formula  symmetry  case  theory  remark  result  expt.
CrIn<sub>2</sub>F<sub>4</sub>  I4/mmm  -  r2SCAN meta-GGA  -  net magnetic moment 0.53 μB/atom  -
Au2BrI  Amm2  on the lattice of Au2ClI  r²SCAN+rVV10  -  density of states at the Fermi level 0.049 states/eV per atom  -
LuScO<sub>3</sub> (lutetium scandate)  P3m1  -  SevenNet-0 (machine-learned potential)  without LO-TO splitting  highest zone-center phonon frequency 550 cm-1  -
LaRu2FeO6  R3  -  DFT (PBEsol)  -  density 7.245 g/cm³; mean distance to the nearest neighbour 2.034 Å; lattice constant a 5.363 Å; lattice constant c 13.61 Å; mean distance from the Ru site to its 6 nearest neighbours 2.019 Å  -
double perovskite TiLa<sub>2</sub>MgO<sub>6</sub>  -  under uniaxial strain of +0.8% in the [100] direction  DFT (PBEsol)  -  volume 12.1 Å³/atom  unstrained TiLa2MgO6 (P21/c): volume 12.10 Å³/atom (diffraction)
AlB<sub>2</sub>Sb<sub>3</sub>  P-3m1  -  PBE+D3  -  density of states within about 0.4 eV of the Fermi level 0.357 states/eV per atom  -
ordered Ga<sub>0.5</sub>Al<sub>0.5</sub>Sb  R3m  -  PET-OMat-S (machine-learned potential)  -  elastic constant C44 26.05 GPa; Poisson's ratio (Hill average) 0.246; Vickers hardness (empirical estimate) 4.439 GPa; longitudinal speed of sound in a polycrystal 4.314 km/s; transverse speed of sound in a polycrystal 2.504 km/s; elastic Debye temperature 265.9 K  Ga0.5Al0.5Sb (alloy, F-43m): Knoop hardness 335 kgf/mm², or 3.29 GPa (polycrystal)
Ti<sub>2</sub>V<sub>3</sub>Ge<sub>3</sub>  P6<sub>3</sub>/mcm  -  PET-OMat-S (machine-learned potential)  -  bulk modulus 138 GPa  -